First-principles data

We ran DFT (r2SCAN) on Sc₂Ni in Fd3̄m, cubic and found that its magnetic moment per atom is 0.00 μ_B/atom. We ran DFT (r2SCAN) on La3Al5TaO14 in C2 and found that its volume per atom is 12.7 Å3/atom. We ran DFT (r2SCAN) on Fe₈Ir in I4/mmm, tetragonal and found that its magnetic moment per atom is 2.50 μ_B/atom. We ran PBEsol+DMFT at 600 K with U = 8.5 eV and a fixed double counting, paramagnetic on SrNi2P4 in Fddd (u: 8.5, double counting: fixed, bands: pbesol, kelvin: 600) and found that its paramagnetic DMFT band gap is 0.0 eV, its correlation-induced mass enhancement calculated with DMFT is 1.18, its Sommerfeld constant per formula unit calculated within DMFT is 6.8 mJ/(mol K²), its largest screened local moment along one axis from paramagnetic DMFT is 0.07 Bohr magnetons and its largest single-axis instantaneous local moment from dynamical mean-field theory is 0.97 Bohr magnetons. When chalcopyrite zinc silicon arsenide is calculated with HSE06, with r²SCAN's spin-orbit correction, the computed energy gap of the cell's light-absorbing material is 1.69 eV. When ZnSiAs2 (I-42d) is measured, the band gap is 1.7 eV. We ran derived from the RPA on the spins' coupling (on r²SCAN+U's orbitals) on Ga₂VSe₄ in P3̄m1, trigonal and found that its RPA energy of the ferromagnetic state relative to the most stable antiparallel order is 27 meV per magnetic atom. We ran DFT (PBEsol) on cubic boron arsenide (311) (remark: may be polar) and found that its surface energy is 1.67 J/m^2. When ScFeSi₂ in Cmce, orthorhombic is calculated with DFT (r2SCAN) (remark: the magnetic order is undecided), the magnetic moment per atom is 0.01 μ_B/atom. We ran DFT (r2SCAN) on a (111) slab of nickel monoboride (NiB) in Cmcm, orthorhombic (no spin) and found that its WF is 5.28 eV. We ran DFT (r2SCAN) on LiCaH (110) in P4/nmm, tetragonal and found that its surface energy is 0.59 J/m^2. We ran r²SCAN+rVV10 on Na3BeH5 in I4/mcm and found that its bulk modulus K is 29 GPa. When ZnInAsS (112̄0) in R3m, rhombohedral is calculated with r²SCAN+rVV10, the surface energy is 0.50 J/m^2.